First-principles data

We ran GGA-PBE on ClNi₃PY₂ (R3m, #160) and found that its DOS within ~0.2 eV of E_F is 0.506 states/eV per atom.
We ran MACE-MPA-0 (machine-learned potential) on Ga₂Pd₂ScTa (Pmc2₁, #26) (remark: without LO-TO splitting) and found that its highest optical phonon frequency at Γ is 247 cm-1.
When ordered CdS₀.₅Te₀.₅ (R3m, #160) is calculated with PET-OMat-S (machine-learned potential) (remark: without LO-TO splitting), the highest optical phonon frequency at Γ is 240 cm-1.
When YFe4Co3O12 (Im-3) is calculated with r²SCAN, the max. atomic spin moment m_s is 4.060 μB.
When Nb₂Se₆Zn (P4₂/mnm, #136) (at 8 GPa) is calculated with GGA-PBE, the volume per atom is 22 Å³ per atom.
We ran PET-MAD-S 1.6 (machine-learned potential) on Ta4WVC6 (P3m1) (-1.2% biaxial strain in the (0001) plane) and found that its strain energy per atom is 4.052 meV/atom and its mean biaxial stress (tension positive) is -5.026 GPa.
When AgK₂NbS₄ (Fddd, #70) is calculated with r2SCAN+rVV10, the hole eff. mass (directional harmonic avg.) is 1.433 m_e.
When GaNbO₆Sr₂ (Fm-3m, #225) is calculated with GGA-PBE, the volume per atom is 13 Å³ per atom.
We ran PBE+U on BaO₆V₂Y (P-1, #2) and found that its volume per atom is 12 Å³ per atom.
We ran PET-OMat-S (machine-learned potential) on GaAlSb2 (P3m1) (-3% biaxial strain in the (11-20) plane) and found that its softest optical mode frequency at q = 0 (negative if unstable) is 36.29 cm-1.
When O₅Ta₂ (Pmmn, #59) (-1.5% biaxial strain in the (010) plane, other dimensions held) is calculated with GGA-PBE, the mean NN distance is 1.931 Å, the minimum distance from Ta to its nearest neighbors is 1.904 Å and the longest Ta–X distance (X = first-shell neighbor) is 2.222 Å.
When Lu4Sb3P (Pm-3m) is calculated with GGA-PBE (remark: doubtful), the bulk modulus B_0 is 67 GPa.
When w-BN (+1.2% uniaxial strain along [1-100]) is calculated with revPBE, the electron effective mass is 0.43 m_e.
When MgCdZn2Te4 (P3m1) is calculated with GGA-PBE, the θ_D from the mean sound velocity is 185.8 K.
We ran Tersoff (force field) on Ge (P4₃2₁2, #96) (+2.4% uniaxial strain along [110], other dimensions held) (remark: without LO-TO splitting) and found that its highest optical phonon frequency at Γ is 283 cm-1. In the lab, unstrained Ge (diamond, Fd-3m) shows a highest zone-centre phonon of 300.6 cm⁻¹ (Raman).
We ran GGA-PBE on BaCO₃ (R3m, #160) and found that its lattice parameter a is 5.395 Å, its c lattice constant is 9.444 Å, its ρ is 4.130 g/cm^3 and its mean NN distance is 1.595 Å. When BaCO3 (Pnma) is measured, the density is 4.3 g/cm³ (synthetic).
We ran r2SCAN+rVV10 on InB2N3 (P-6m2) (on the lattice of GaB2N3) and found that its DOS within ~0.4 eV of E_F is 0.306 states/eV per atom.
We ran HSE06@PBE on Cd₂MgS₂Se (P3m1, #156) and found that its calculated band-gap energy is 2.0 eV.
We ran PBE+D3(BJ) on 2H-S₂Sn (P-3m1, #164) (+2% uniaxial strain along [1-100], other dimensions held) (remark: without LO-TO splitting) and found that its highest optical phonon frequency at Γ is 328 cm-1. In experiments on unstrained S2Sn (P-3m1), the highest zone-centre phonon is 339 cm⁻¹ (single crystal, room-temperature far-infrared reflectivity).
We ran GGA-PBE on Co₂NiSi₆ (Cmcm, #63) and found that its DOS within ~0.4 eV of E_F is 0.269 states/eV per atom and its energy difference ΔE with respect to the I4/mmm ordered configuration is -3.164 meV/atom.
When CaGa₂ (P6₃/mmc, #194) (+2% biaxial strain in the (0001) plane) is calculated with PET-OMat-S (machine-learned potential), the volume per atom is 22 Å³ per atom.
When GeHf₅N₈ (I-4, #82) (-0.75% biaxial strain in the (001) plane) is calculated with GGA-PBE, the perpendicular strain ε_⊥ along the (001) normal is 1.488 %.
We ran HSE06@PBE on rutile GeO₂ (P4₂/mnm, #136) and found that its calculated minimum direct energy gap is 3.760 eV. Measurements on it find a band gap of 4.68 eV (rutile).
When Ba2RuMnO6 (C2/m) is calculated with PBE+U, the volume per atom is 14 Å³ per atom.